Simulation summary

Q: What does HSE06+D3 give for tetragonal RhGa3 (P4_2/mnm)?
A: The formation energy is -0.57 eV per atom.
In experiments on it, the formation enthalpy is -179.6 kJ/mol (powder, high-temperature direct synthesis calorimetry).

Q: What does MACE-MPA-0 (a learned potential that was trained on PBE), at its own relaxed structure and not DFT's give for AlH3 (R-3c)?
A: The formation energy is 0.00 eV per atom.
Experiment gives it a formation enthalpy of -11.4 kJ/mol, or -0.0295 eV/atom.